compound	space group	theory	result	experimental value
tetragonal Ba3In2O5Te	P4/mmm	GW (G₀W₀@HSE06)	computed min. direct gap 1.53 eV; Z factor at the valence band edge 0.80; QP renormalization factor Z_CBM 0.83	-
tetragonal F8Fe2Pb	I-42m	hybrid DFT (HSE06)	computed min. direct gap 4.23 eV; computed energy gap including spin-orbit interaction 4.16 eV	-
wurtzite boron arsenide	P6_3mc	hybrid DFT (HSE06)	computed min. direct gap 2.98 eV; computed energy gap including spin-orbit interaction 1.71 eV	BAs (F-43m): band gap = 1.8 eV (approximate value); BAs (zinc blende, F-43m): smallest direct gap = 4.12 eV (300 K, spectroscopic ellipsometry)
Rb2PbNpBr8	P2/m	r2SCAN+U	computed min. direct gap 1.32 eV; computed energy gap including spin-orbit interaction 1.24 eV	-
CH6LiN5O5	P21/c	hybrid DFT (HSE06)	computed min. direct gap 4.74 eV; computed energy gap including spin-orbit interaction 4.71 eV	-
monoclinic Ba6F3NP2	C2/m	hybrid DFT (HSE06)	computed min. direct gap 1.71 eV; computed energy gap including spin-orbit interaction 1.71 eV	-
tetragonal AsBiCs2Sr2	P4mm	hybrid DFT (HSE06)	computed min. direct gap 1.53 eV; computed energy gap including spin-orbit interaction 1.12 eV; computed minimum direct band gap with spin-orbit coupling 1.12 eV	-
tetragonal ordered K2Se0.8S0.2	I4/m	r2SCAN+rVV10	computed min. direct gap 2.54 eV	-
monoclinic CsF6K2Rb3	C2/m	DFT (r2SCAN)	computed min. direct gap 6.34 eV	-
monoclinic F3GeIn	P2_1/m	hybrid DFT (HSE06)	computed min. direct gap 3.77 eV; computed energy gap including spin-orbit interaction 3.52 eV	-
monoclinic Nb4P2S21	C2	r2SCAN+rVV10	computed min. direct gap 1.44 eV	-
triclinic Cl9TeW	P-1	r2SCAN+U+rVV10	computed min. direct gap 1.20 eV; computed energy gap including spin-orbit interaction 1.12 eV	-
tetragonal BaHS2Sc	P4/mmm	DFT (r2SCAN)	computed min. direct gap 2.09 eV	-
monoclinic C6H2NF5	Cc	hybrid DFT (HSE06)	computed min. direct gap 3.87 eV; computed energy gap including spin-orbit interaction 3.85 eV	-
triclinic Fe2O24P6Ti3V	P1	r2SCAN+U	computed min. direct gap 0.76 eV	-
tetragonal AgLaOTe	P4/nmm	GW (G₀W₀@r2SCAN)	computed min. direct gap 2.63 eV; Z factor at the valence band edge 0.79; QP renormalization factor Z_CBM 0.80; computed energy gap including spin-orbit interaction 2.41 eV; computed minimum direct band gap with spin-orbit coupling 2.41 eV	-